With r2SCAN meta-GGA, we obtain for AgCuIn2 intermetallic (Pmmm, No. 47) a calculated band gap of 0.0 eV.
With revPBE+D3, we obtain for MgHg2SeTe2 (P3m1, No. 156) (lattice fixed to that of MgCd2SeTe2) a calculated band gap of 0.0 eV.
Calculations on elpasolite Rb2KCrF6 with GGA-PBE yield a calculated band gap of 2.6 eV.
Calculations on LiAuB2C2 (P-3m1, No. 164) with r2SCAN meta-GGA yield a calculated band gap of 0.0 eV.
Calculations on orthorhombic La2Ti2O7 (Cmc21, No. 36) (strained +1.2% in shear between [010] and [100]) with HSE06 hybrid DFT yield a calculated band gap of 4.4 eV. Experimentally, unstrained La2Ti2O7 (monoclinic perovskite, P21) has a band gap of 3.8 eV.
With r²SCAN+rVV10, we obtain for W2MoGe2Si4 (Cm, No. 8) a calculated band gap of 0.0 eV.
Calculations on PtNiAl2 intermetallic (Pmn21, No. 31) ((100)-plane biaxial strain: +1.5%) with GGA-PBE yield a calculated band gap of 0.0 eV.
With GGA-PBE, we obtain for SrPbGe2O6 (P4/mmm, No. 123) (under uniaxial strain of +0.75% in the [001] direction) a calculated band gap of 0.0 eV.
Calculations on beta-GaSe (P63/mmc) (-0.8% biaxial strain in the (0001) plane) with HSEsol yield a calculated band gap of 1.8 eV. Experimentally, unstrained GaSe (P63/mmc) has a band gap of 2.0 eV.
With SCAN, we obtain for FeYAsS (P4/nmm, No. 129) (spin-restricted) a calculated band gap of 0.0 eV.
Calculations on wurtzite AlN (P63mc, No. 186) (+3.6% equibiaxial strain in (0001), other strain components zero) with GW (G₀W₀@PBE) yield a calculated band gap of 4.9 eV. Measurements on unstrained AlN (adamantine, P63mc) find a band gap of 6.2 eV (300 K).
Calculations on Mo2HfCN2 (I4/mmm) with GGA-PBEsol yield a calculated band gap of 0.0 eV.
With HSE06 hybrid DFT, we obtain for the niobium tantalum nitride Nb2TaN3 (P-6m2, No. 187) (lattice fixed to that of Nb2VN3) a calculated band gap of 0.0 eV.
Calculations on the lanthanum bismuth aluminum oxide La2BiAlO6 (P-6m2, No. 187) with GGA-PBEsol yield a calculated band gap of 2.2 eV.
Calculations on ordered Ba0.5Ca0.5TiO3 (Fm-3m, No. 225) with HSE06 hybrid DFT yield a calculated band gap of 3.2 eV.
With GGA-PBE, we obtain for Co4Ni3Cu intermetallic (Pmmm, No. 47) (at a pressure of 4 GPa) a calculated band gap of 0.0 eV.
With DFT-LDA, we obtain for the mercury zinc selenide HgZn5Se6 (Pm, No. 6) ((001)-plane biaxial strain: +1%) a calculated band gap of 0.6 eV.
With HSE06@PBE, we obtain for ordered K0.5Li0.5TaO3 (Pmm2, No. 25) a calculated band gap of 4.0 eV.
Calculations on the sodium bismuth arsenide Na6BiAs (P4/mmm, No. 123) with DFT-LDA yield a calculated band gap of 0.0 eV.
With AM05, we obtain for InAlPSb (P3m1) (remark: doubtful: the gap is so narrow that the bands may be crossed or inverted) a calculated band gap of 0.1 eV.
Calculations on ordered W0.5Mo0.5SSe (P-6m2, No. 187) (+1% equibiaxial strain in (0001), other strain components zero) with GFN1-xTB (tight binding) (remark: doubtful: it relaxed to a cell whose proportions differ from the given one's by over 8%) yield a calculated band gap of 0.4 eV. As measured, W0.5Mo0.5SSe (alloy, P63/mmc) has an optical gap of 1.74 eV (nanostructure, UV-Vis absorbance).
Calculations on NdO2 (Fm-3m) (at 4 GPa) with rSCAN yield a calculated band gap of 0.0 eV.
Calculations on the samarium sulfide SmS (Fm-3m, No. 225) with WC yield a calculated band gap of 0.0 eV. When it is measured, the band gap is 0.09 eV (black phase, NaCl-type, single crystal, electrical resistivity).
Calculations on the barium lanthanum copper oxide Ba2LaCu3O7 (Pmmm, No. 47) with WC yield a calculated band gap of 0.0 eV.
With WC, we obtain for Zr2Ta2WRe (C2/m) a calculated band gap of 0.0 eV.
Calculations on the tin platinum sulfide SnPtS4 (P-3m1, No. 164) with HSEsol yield a calculated band gap of 1.2 eV.
Calculations on a 2D sheet of ordered SnNCl0.5Br0.5 with HSE06 hybrid DFT yield a calculated band gap of 1.8 eV.
Calculations on ordered In0.5Al0.5P (P-4m2, No. 115) with rVV10 yield a calculated band gap of 1.4 eV. Measurements on In0.5Al0.5P (alloy, F-43m) find a smallest direct gap of 2.61 eV (film, 6e+17 carriers per cm³, p-type cladding layer in laser structure, photoreflectance).
With GGA-PBEsol, we obtain for Si8C5Ge3 (Cm) (-1.2% uniaxial strain along [001]) a calculated band gap of 0.0 eV.
With vdW-DF-C09, we obtain for the cesium barium tin iodide Cs2BaSnI6 (P4/m, No. 83) a calculated band gap of 1.5 eV.
With r2SCAN meta-GGA, we obtain for the magnesium beryllium phosphide MgBe2P2 (P-3m1, No. 164) a calculated band gap of 1.1 eV.
With HSE06 hybrid DFT, we obtain for BaTi2HfO6 (P4/mmm) a calculated band gap of 0.0 eV.